First-principles data

Cs (Im-3m) / r²SCAN+rVV10 / formation energy 0.0 eV/atom
Sm$_{2}$HfN$_{3}$ (Immm) / r2SCAN meta-GGA / formation energy -1.6 eV/atom
cubic strontium titanium trioxide (Pm$\bar{3}$m) / HSE06 hybrid DFT / formation energy -3.3 eV/atom; vs experiment: formation enthalpy -1653 kJ/mol (perovskite, galvanic cell measurements)
Ac$_{3}$GeS$_{2}$ (Immm) / r2SCAN meta-GGA / formation energy -1.9 eV/atom
ordered ZnTe$_{0.25}$Se$_{0.75}$ (P3m1) / r²SCAN+rVV10 / formation energy -0.7 eV/atom
Zr$_{2}$TiN$_{4}$ (P2/m) / r2SCAN meta-GGA / formation energy -1.5 eV/atom
Ce$_{2}$ThCmO$_{8}$ (P4/mmm) / r2SCAN meta-GGA / formation energy -3.7 eV/atom
Al$_{2}$BiSb (I$\bar{4}$2d) / r²SCAN+rVV10 / formation energy -0.1 eV/atom